Simulation summary

K3Bi2PaO9 [P-3m1] was studied in DFT-HSE06, where its theoretical bandgap energy equals 1.22 eV.

Ca3As4 [Fdd2] was studied in DFT-HSE06, where its theoretical bandgap energy equals 0.98 eV.

Within r2SCAN+rVV10, C10H10N12NiO2 [P2_1/c] is found to have a theoretical bandgap energy of 2.23 eV.

Within r2SCAN+U+rVV10, RbCu2MoBr8 [P-1] is found to have a theoretical bandgap energy of 0.66 eV.

In the lab, CeRhGe3 (I4mm) shows a band gap of 0 eV (a metal, no gap). CeRhGe3 [I4mm] was studied in DFT-r2SCAN, where its theoretical bandgap energy equals 0.00 eV.

Within DFT-HSE06, Ti3Ni2Pd2As4 [Pm] is found to have a theoretical bandgap energy of 0.00 eV.

Experiment gives MgSnO3 (phase not stated) an optical gap of 3.38 eV (film, direct allowed, spray-deposited from 1:1 Mg:Sn solution, annealed at 500 C, Tauc plot). Within DFT-HSE06, MgSnO3 [Pnma] is found to have a theoretical bandgap energy of 3.99 eV.

NaRaPS4 [P21/m] was studied in DFT-HSE06, where its theoretical bandgap energy equals 3.46 eV.

Within DFT-HSE06, Ba2LaNbO6 [I4/m] is found to have a theoretical bandgap energy of 4.57 eV.

KMoO2(PO4) [Fddd] was studied in DFT-HSE06, where its theoretical bandgap energy equals 4.38 eV.

Within DFT-HSE06, Fe3Rh2Ir4 [C2/m] is found to have a theoretical bandgap energy of 0.00 eV.

BaNiScS3 [P-1] was studied in DFT-HSE06, where its theoretical bandgap energy equals 1.35 eV.

Within DFT-HSE06, Ga7BN8 [Cm] is found to have a theoretical bandgap energy of 3.40 eV.

LiYZnP2 [P3m1] was studied in DFT-r2SCAN, where its theoretical bandgap energy equals 0.76 eV.

BaMn2Ru4O11 [C2/c] was studied in DFT-HSE06, where its theoretical bandgap energy equals 0.42 eV.

La2Y3Se4 [Immm] was studied in DFT-HSE06, where its theoretical bandgap energy equals 0.00 eV.

Sr5ZnGa2 [I4/mcm] was studied in DFT-r2SCAN, where its theoretical bandgap energy equals 0.00 eV.

Sr2CePuN4 [P2/m] was studied in DFT-HSE06, where its theoretical bandgap energy equals 1.35 eV.

Within DFT-r2SCAN, CoNiPd4 [C2/m] is found to have a theoretical bandgap energy of 0.00 eV.

Ca6Ge2NF [Fm-3m] was studied in DFT-HSE06, where its theoretical bandgap energy equals 0.69 eV.

Cs3H2Br [P-3m1] was studied in DFT-HSE06, where its theoretical bandgap energy equals 3.70 eV.

Within DFT-HSE06, Na2MgMnCl6 [R3] is found to have a theoretical bandgap energy of 5.67 eV.

KCuF6 [R-3m] was studied in DFT-HSE06, where its theoretical bandgap energy equals 2.56 eV.

Within DFT-HSE06, copper(II) bromide [C2/m] is found to have a theoretical bandgap energy of 2.01 eV.